Simulation summary

Crystal; Symmetry; Case; Functional; Remark; CBM effective mass [m_0]; expt.
Na2H2Te; C2/c, monoclinic; -; r²SCAN; doubtful; 0.34; -
HgBr2; Cmc21, orthorhombic; -; LDA; -; 0.36; -
AlAsO4; C2221; -2% biaxial strain in the (001) plane; r²SCAN; -; 0.53; -
C26H10N4O4; P-1, triclinic; -; rVV10; doubtful; 1.14; -
BiTaO4; Cmc21; -; BEEF-vdW; doubtful; 1.07; -
MnGeO4; C2/m, monoclinic; -; rVV10; doubtful; 0.78; -
HfCa6S8; Fm-3m, cubic; uniaxial [111] strain of -3%; r²SCAN; -; 0.56; -
Bi2Te3O10; C2/c, monoclinic; (001) plane strained biaxially by -1.5%; r²SCAN; -; 2.24; -
chrysene (C18H12); -; -; rVV10; -; 1.29; -
WZ GaAs; -; (11-20) plane strained biaxially by +1.5%; TASK; -; 0.07; unstrained GaAs (zinc blende, F-43m): electron mass = 0.067 m_e (literature value)
CoSeCl; C2/m, monoclinic; -; r²SCAN+rVV10; doubtful; 0.74; -
Al2In3P3Sb2; Imm2, orthorhombic; -; r²SCAN; -; 0.11; -